Within MACE-MPA-0 (machine-learned potential), intermetallic Fe2Co2PdNi3 (space group Pmm2) (+2% (001) biaxial strain) is found to have an energy relative to the unstrained cell of 6.436 meV/atom and a mean in-plane stress, positive in tension of 3.997 GPa. Within PBE, ZB InP (remark: without LO-TO splitting) is found to have a top optical phonon of 284 cm-1. In the lab, it shows a highest zone-centre phonon of 304 cm⁻¹ (at room temperature, by Raman scattering, on a single crystal). LaYO3 (lanthanum yttrium oxide) (space group P3m1) was studied in HSE06@PBE, where its computed band gap equals 5.85 eV. SnSi3O8 (space group C2/m) (strained +3% in shear between [100] and [010]) was studied in PBE, where its mean distance to the nearest neighbour equals 1.810 Å, its shortest distance from Si to its first shell of neighbours equals 1.757 Å and its longest distance from Si to its first shell of neighbours equals 1.907 Å.